Calculated properties

Task: estimate the OFR2 result for delafossite PdCoO2 [R-3m] (+2.4% shear strain between [11-20] and [0001]).
Answer: electronic DOS in a window of about ±0.2 eV centered on the Fermi energy 0.164 states/eV per atom and mean Fermi speed 5.163 10⁵ m/s

Q: What does r2SCAN meta-GGA give for MgAl2GeN4 [I-42m]?
A: The unit cell dimension a is 4.498 Å, the c lattice constant is 8.720 Å, the crystallographic density D<sub>x</sub> is 3.895 g/cc, the average distance from each atom to its closest neighbor is 1.900 Å, the minimum first-shell coordination distance d<sub>min</sub> of N is 1.870 Å and the longest N–X distance (X = first-shell neighbor) is 2.054 Å.

Q: What does PET-MAD-S 1.6 (machine-learned potential) give for θ-Al<sub>2</sub>O<sub>3</sub> [C2/m] (-2% biaxial strain in the (001) plane)?
A: The cell volume per atom is 9 Å³/atom.
In the lab, unstrained Al2O3 (C2/m) shows a volume of 9.37 Å³/atom (diffraction).

Task: estimate the PET-OMAD-S (machine-learned potential) result for Hf2NbC2N [I4mm].
Answer: elastic constant C<sub>44</sub> 127.6 GPa, isotropic Poisson ratio (VRH) 0.231, polycrystalline longitudinal elastic wave velocity v<sub>l</sub> 6.338 km s⁻¹, polycrystalline transverse sound velocity 3.749 km s⁻¹ and θ<sub>D</sub> from the mean sound velocity 547.0 K